Computed values

* rosiaite-type SrSb$_{2}$O$_{6}$, neutral interstitial antimony (Sb$_{\mathrm{i}}$), 27-atom simulation cell: PBEsol+D3 theoretical widest gap near the Fermi level 1.048 eV, theoretical gap between filled and empty levels 0.000 eV; vs experiment: undoped SrSb2O6 (P-31m): band gap 5.0 eV (powder, optical)